Calculated properties

According to HSE06, ferroelectric orthorhombic ZrO2 (100) (10.6 Å film) (remark: doubtful: the cells may differ in a second way, such as a distortion that only some of them made, so their differences needn't come from the stated change) has a calculated smallest direct gap of 5.263 eV. Measurements on bulk ZrO2 (monoclinic, P21/c) find a smallest direct gap of 5.3 eV (electron energy loss spectroscopy).
According to r2SCAN+D3(BJ), Bi-site Sn in monoclinic BiBr3 (space group C2/m, no. 12) (1 in 8) has a net spin moment of the cell of 0.999 μB and a largest spin moment on one atom of 0.279 μB.
At the PBE level, orthorhombic Al3Sb2P (110) (space group Cmc21, no. 36) (12.5 Å film) (remark: doubtful: it includes the strain energy of another functional's geometry) shows a surface energy of 0.58 J/m2.
According to r2SCAN+D4, ThP (space group Pm-3m) has a volume of 22.3 Å³/atom. Measurements on ThP (Fm-3m) find a volume of 24.69 Å³/atom (diffraction).
According to PBEsol, cubic CoFe (space group Pm-3m, no. 221) (remark: doubtful) has a lattice constant a of 2.733 Å, a density of 9.333 g/cm³, a mean distance to the nearest neighbour of 2.367 Å and a shortest distance between two atoms of 2.367 Å. When CoFe (Pm-3m) is measured, a = 2.856 Å (wairauite) and the density is 8.23 g/cm³ (wairauite, calculated from X-ray cell).
According to PBEsol, the (0001) surface of hexagonal diamond Si (space group P63/mmc) (15.8 Å film, hydrogen-capped) has a distance between the film's outermost nuclei other than H of 13.39 Å and a shortest distance between two atoms other than H of 2.340 Å.
According to PBEsol, Li-site Zn (site 4 of 6) in hexagonal Li11Mg (space group P-6m2, no. 187) (1 in 44) has a density of states within about 0.4 eV of the Fermi level of 0.440 states/eV per atom.
According to PBEsol, monoclinic GeSiN2O (100) (space group P21, no. 4) (4.8 Å film) has a surface energy of 1.70 J/m2.
According to PBE, tetragonal Ag12In2GaSn (space group I4/mmm, no. 139) (remark: doubtful: it includes the strain energy of another functional's geometry) has an energy of formation of 0.02 eV/atom.
According to optB88-vdW, Te-site As (site 2 of 4) in trigonal Pt4SSe3Te4 (space group P3m1, no. 156) (8.33% As) has a density of states within about 0.4 eV of the Fermi level of 0.358 states/eV per atom.
At the WC level, cubic Zr4H7O (space group P-43m, no. 215) (remark: doubtful) shows a density of states within about 0.4 eV of the Fermi level of 0.293 states/eV per atom.
According to PBEsol, a neutral Fe vacancy in MgGeFe4O8 (space group F-43m) (28-atom cell) has a density of states within about 0.4 eV of the Fermi level of 0.488 states/eV per atom, a spin polarisation near the Fermi level of -58.53 %, a net spin moment of the cell of 28.01 μB and a largest spin moment on one atom of 3.609 μB.
At the PBEsol level, Co substituting for Ni in TiNiSi4 (space group P4/mmm) (1 in 4) shows a density of states within about 0.4 eV of the Fermi level of 0.353 states/eV per atom.
At the HSE06@PBE level, zinc-blende AlAs (space group F-43m, no. 216) shows a calculated band gap of 2.15 eV. Experimentally, it has a band gap of 2.15 eV (zincblende, 300 K, indirect, excitonic gap, photoluminescence).
At the vdW-DF2 level, a nanosheet of rhombohedral GeBi2Te4 (space group R3m, no. 160) (1 layer) shows a calculated smallest direct gap of 0.619 eV. In experiments on bulk GeBi2Te4 (R-3m), the band gap is 0.2 eV (0 K).
According to mBJ, Se-site Sb in bulk Janus 3R-MoSSe (8.33% Sb) has a calculated widest gap near the Fermi level of 0.709 eV and a calculated gap between filled and empty levels of 0.000 eV. In the lab, MoSSe (P3m1) shows an optical gap of 1.68 eV (film, 1 layer, photoluminescence).